[PBE+D3(BJ)] platinum telluride PtTe2 (space group #164), at 4.5 GPa: electronic density of states near the Fermi level (within about 0.2 eV) = 0.414 states/eV per atom, direction-averaged ωp = 5.409 eV, unscreened plasma energy in the basal plane = 5.683 eV, Drude plasma frequency for light polarized along c = 4.816 eV, directionally averaged resistivity–mean free path product = 14.20 10⁻¹⁶ Ω m², in-plane ρ0 × λ (⊥ c) = 13.42 10⁻¹⁶ Ω m²; vs measured: PtTe2 (P-3m1): plasma energy = 3.43 eV (in the basal plane, at 10 K, from infrared reflectivity, on a single crystal); PtTe2 (P-3m1) at ambient pressure: plasma energy = 3.43 eV (in the basal plane, 10 K, Drude-Lorentz fit to infrared conductivity)
[r2SCAN] AgInSn2 intermetallic (space group #187), -3% uniaxial strain along [11-20]: electronic density of states near the Fermi level (within about 0.2 eV) = 0.434 states/eV per atom, strain energy per atom = 1.283 meV/atom, tension-positive uniaxial stress = -0.401 GPa